First-principles data

compound; space group; case; functional; vacuum work function [eV]; experiment
(100) Ca2Pt2Sn surface; Immm, #71; thickness t = 4.4 Å; N12; 2.90; -
PtPdTe4; -; (110) film, about 12 Å thick (on the ordered crystal's own axes), with Se for the outermost Te; PBEsol; 4.87; -
(111) Pd6Zn2B surface; Fm-3m, #225; thickness t = 9.1 Å; WC; 4.69; -
(110) Nb5V surface; C2/m, #12; thickness t = 9.2 Å; r2SCAN+SOC; 3.58; -
Ag2In; -; (101) film, about 8 Å thick ({610} on the underlying cubic axes), with Au for the outermost In; PBEsol; 4.55; -
(11-20) CoAu3Al6 surface; P3m1, #156; thickness t = 4.2 Å; PBEsol; 4.60; -
(10-10) Ba2Pt6GeAs surface; R-3m, #166; thickness t = 7.7 Å; r2SCAN; 3.96; -
lanthanum monoxide; -; (110)-oriented film, approximately 10 Å thick, with Nd on the outermost La sites; PBEsol; 1.95; -
TiRhGe; P63/mmc; (11-20) surface, 8.6 Å film; r2SCAN; 4.46; -
1T'-tungsten(IV) telluride; P21/m, #11; two-dimensional structure, thickness of 4 layers; optB88-vdW; 4.55; WTe2 (Pmn21): work function 4.9 eV ((001) face, laser ARPES)
TiV5; -; (110) film, about 14 Å thick ({211} on the underlying cubic axes), with Cr for the outermost V; r2SCAN; 4.29; -
(100) YTaGe surface; P4/nmm, #129; thickness t = 4.0 Å; LDA; 3.46; -